Calculated properties

formula  space group  functional  remark  result  experiment
Heusler Pd2HfAl  Fm-3m  r²SCAN  -  unit-cell parameter a 6.386 Å  a = 6.373 Å (polycrystal, powder X-ray diffraction)
rhombohedral BiI3  R-3  B3LYP  it relaxed far from the starting structure  unit-cell parameter a 7.993 Å; c-axis lattice parameter 34.708 Å  a = 7.5, c = 20.65 Å (DO5)
ZnBr2  I41/acd  revTPSS  it relaxed far from the starting structure  unit-cell parameter a 13.048 Å; c-axis lattice parameter 21.249 Å  a = 11.389, c = 21.773 Å (diffraction)
cubic Laves phase TaCo₂  -  r2SCAN-L  -  unit-cell parameter a 6.728 Å  a = 6.72 Å (β, C15 Cu2Mg type, high-temperature phase)
BiCdO₂Cl  P2₁/m  LDA  -  unit-cell parameter a 5.930 Å; cell parameter along the b axis 4.103 Å; c-axis lattice parameter 7.460 Å; lattice parameter β 100.64 °  a = 7.588, b = 4.14, c = 6.059 Å (293 K, powder X-ray diffraction, on the paper's own axes)
A15 niobium-germanium  Pm-3n  HSEsol  -  unit-cell parameter a 5.093 Å  a = 5.166 Å (β-W)
La₂Ti₂O₇ (lanthanum dititanate)  P2₁  rev-vdW-DF2  -  unit-cell parameter a 7.786 Å; cell parameter along the b axis 5.553 Å; c-axis lattice parameter 13.066 Å; lattice parameter β 98.61 °  a = 7.809, b = 5.546, c = 13.014 Å (powder diffraction, on the paper's own axes)
monoclinic TlGaSe2  C2/c  RPBE  it relaxed far from the starting structure  unit-cell parameter a 11.250 Å; cell parameter along the b axis 11.309 Å; c-axis lattice parameter 17.031 Å; lattice parameter β 100.19 °  a = 10.772, b = 10.771, c = 15.636 Å (monoclinic layered, literature crystal structure, on the paper's own axes)